According to r2SCAN meta-GGA, Ti3VO8 (C2/m) (-1.5% uniaxial strain parallel to [010]) has a largest local spin magnetic moment μ_spin of 0.915 Bohr magnetons.
At the DFT-LDA level, cobalt blue (CoAl2O4) (remark: not the ground state) shows a largest local spin magnetic moment μ_spin of 2.611 Bohr magnetons. Experimentally, it has an ordered moment of 1.9 μB (spinel, for Co, 3 K, neutron powder diffraction).
According to DFT (PBE), Sr2VSi3 (Fddd) has a largest local spin magnetic moment μ_spin of 2.590 Bohr magnetons.
At the PBE+U level, Li2ScCoF7 (Imma) shows a largest local spin magnetic moment μ_spin of 2.780 Bohr magnetons.